Simulation summary

GaAl2N3 [I4/mmm, tetragonal], external pressure of 5 GPa by HSE06 → calculated min. direct gap 5.213 eV [experiment: GaAl2N3 (alloy, P63mc): band gap = 4.87 eV (film, optical transmittance and reflectance)]
MgF2 [Pa-3], at 8 GPa by EV93 → calculated min. direct gap 8.436 eV [experiment: MgF2 (P42/mnm) at ambient pressure: band gap = 12.2 eV]